orthorhombic GeIr (space group Pnma) by PBEsol → volume per atom 15 Å3/atom; vs measured: volume = 15.37 Å³/atom (diffraction)
tetragonal Fe2InS2 (space group I4/mmm) by SevenNet-0 (machine-learned potential) → volume per atom 17 Å3/atom
NaLiPbGeCl6 (space group R3) by PBEsol → volume per atom 25 Å3/atom
rhombohedral MoNbS4 (space group R3m), 1/1 superlattice by HSE06+D3(BJ) → volume per atom 17 Å3/atom